Y2CS (P63/mmc), (11-20) surface, 7.3 Å film / SevenNet-0 (machine-learned potential) / E$_{surf}$ 1.31 J/m²
ZnS (Cm) / r2SCAN / volume 19.5 A^3/atom [experiment: ZnS (8-layer polytype, P63mc): volume 19.71 Å³/atom (diffraction)]
WP2 (C2/m), neutral P-on-W antisite, 36-atom cell, P-rich / PET-OMAD-S (machine-learned potential) / formation energy E$_{f}$ 1.41 eV
Sn$_{2}$Cd$_{2}$As$_{3}$Sb (C2), neutral Sn-on-Sb antisite (SnSb), 32-atom cell, chemical potentials of the pure elements / PBEsol / formation energy E$_{f}$ 0.58 eV